Calculated properties

| Crystal | Space group | Method | Remark | Poisson's ratio (Hill average) | Longitudinal speed of sound in a polycrystal [km/s] | Transverse speed of sound in a polycrystal [km/s] | Elastic Debye temperature [K] | measured |
|---|---|---|---|---|---|---|---|---|
| InCu4Lu | F-43m, #216 | BEEF-vdW | - | 0.269 | 4.185 | 2.354 | 310.3 | Debye temperature 305 K (calorimetric, relaxation calorimetry) |
| BaKSb | F-43m, #216 | DFT-PBEsol | - | 0.297 | 3.040 | 1.634 | 152.8 | - |
| WTl2Cl6 | Fm-3m, #225 | DFT-PBEsol | - | 0.316 | 2.362 | 1.224 | 139.3 | - |
| SnCoCl2F4 | P-1, #2 | DFT-r2SCAN | doubtful: it relaxed to a cell whose proportions differ from the given one's by over 8% | 0.225 | 4.032 | 2.402 | 300.2 | - |